DFT results

[HSE06] ordered MgS0.5Se0.5 (P-4m2), biaxially strained by -2% in the (001) plane: computed E_g^dir = 3.825 eV
[GLLB-SC] Ba2BiO6Sb (Fm-3m), biaxially strained by -1.2% in the (001) plane: electron effective mass m* = 0.36 m_e
[PBEsol] Bi2MgS6Ti (R3): E_f = -0.84 eV per atom
[MACE-MPA-0 (machine-learned potential)] CoFeNi6 (P4/mmm): lowest zone-center optical phonon frequency (negative if imaginary) = 148.2 cm-1
[HSE06@PBE] Al2As3In (P3m1): computed E_g^dir = 1.327 eV
[revTPSS] Ta2Nb2CN3 (P4/mmm), at 8 GPa: computed band gap E_g = 0.00 eV
[rev-vdW-DF2] Ga2Ge2Se5 (P-3m1): cell volume per atom = 22.1 A^3/atom
[PET-OMat-S (machine-learned potential)] CuPt-ordered In2PAs (R3m): lowest zone-center optical phonon frequency (negative if imaginary) = 47.69 cm-1
[r2SCAN] La4Se3S (Pm-3m): computed band gap E_g = 0.00 eV
[PET-MAD-S 1.6 (machine-learned potential)] AlCuSSe (R3m) (remark: without LO-TO splitting): highest Γ-point phonon frequency = 520 cm-1
[WC] hcp Co (P63/mmc), at 6 GPa: DOS near E_F (about ±0.2 eV) = 0.847 states/eV per atom, Fermi-surface average of v_F = 3.444 10⁵ m/s, spin polarization near the Fermi level = -58.12 %, largest on-site spin moment = 1.609 Bohr magnetons [experimental value: Co (P63/mmc) at ambient pressure: ordered moment = 1.71 μB (powder, for Co)]
[PET-OMat-S (machine-learned potential)] Zr4GeSi7 (C2): bulk modulus B_0 = 117 GPa
[PET-OMat-S (machine-learned potential)] WMoO6 (P4/mmm): cell volume per atom = 14.1 A^3/atom
[PET-OMat-S (machine-learned potential)] PtPdGeSi (P21): G_H = 40.36 GPa, E_VRH = 106.1 GPa, Poisson's ratio from the Hill-averaged bulk and shear moduli = 0.314, longitudinal sound velocity v_l (polycrystalline) = 3.838 km s⁻¹, transverse elastic wave velocity in the polycrystal = 1.998 km s⁻¹, elastic-constant Debye temperature T_D = 261.4 K
[r2SCAN] KV3O8 (P21/m): magnetization M = 0.00 Bohr magnetons per atom
[PET-OMat-S (machine-learned potential)] aluminum orthoniobate (Cmmm), biaxially strained by +1% in the (001) plane: cell volume per atom = 10.9 A^3/atom
[PBE] Sb2SiZn (P4/mmm): Fermi-surface average of v_F = 9.691 10⁵ m/s
[PET-MAD-S 1.6+D3(BJ) (machine-learned potential)] GaIn3SSe3 (P3m1), biaxially strained by +1% in the (0001) plane: cell volume per atom = 27.7 A^3/atom
[PET-OMat-S (machine-learned potential)] BNbSi2 (R3m) (remark: doubtful: it relaxed to a cell whose proportions differ from the given one's by over 8%): E_f = 0.11 eV per atom
[GFN1-xTB (tight binding)] Al3AsGaP3 (R3m), -1.2% [0001] uniaxial strain: cell volume per atom = 21.5 A^3/atom
[LDA] B2Fe3Ni (Fmm2): magnetization M = 0.84 Bohr magnetons per atom
[MACE-MPA-0 (machine-learned potential)] Ge2Sc2Te5 (Cm) (remark: without LO-TO splitting): highest Γ-point phonon frequency = 181 cm-1
[GFN1-xTB (tight binding)] In8P3As5 (Pm), +1% biaxial strain in the (001) plane: strain energy = 1.557 meV atom⁻¹, mean biaxial stress (tension positive) = 0.896 GPa
[MACE-MPA-0 (machine-learned potential)] SnSiSe4 (C2) (remark: without LO-TO splitting): highest Γ-point phonon frequency = 377 cm-1
[LDA] As2BaHg2 (I4/mmm) (remark: doubtful: it includes the strain energy of another functional's geometry): E_f = -0.46 eV per atom
[TPSS] AgCu2Sn (Pm): DOS near E_F (about ±0.2 eV) = 0.250 states/eV per atom
[PBE] NaLiClBr (R3m): total (electronic + ionic) dielectric constant = 12.5
[HSE06@PBE] cubic CsPbBr3 (Pm-3m): computed E_g^dir = 2.124 eV
[PBE0] GeO8SiSn2 (P1), biaxially strained by +0.8% in the (010) plane: computed E_g^dir = 5.008 eV
[r2SCAN] ordered In0.25Al0.75N (Cm): orientationally averaged effective hole mass (harmonic average) = 0.694 m_e
[PBE] ordered WS1.5Te0.5 (Imm2) (remark: doubtful: the gap is so narrow that the bands may be inverted): orientationally averaged effective hole mass (harmonic average) = 1.399 m_e
[PET-MAD-S 1.6 (machine-learned potential)] ordered Sn0.5Ge0.5C (Cm), biaxially strained by +0.5% in the (001) plane: cell volume per atom = 14.0 A^3/atom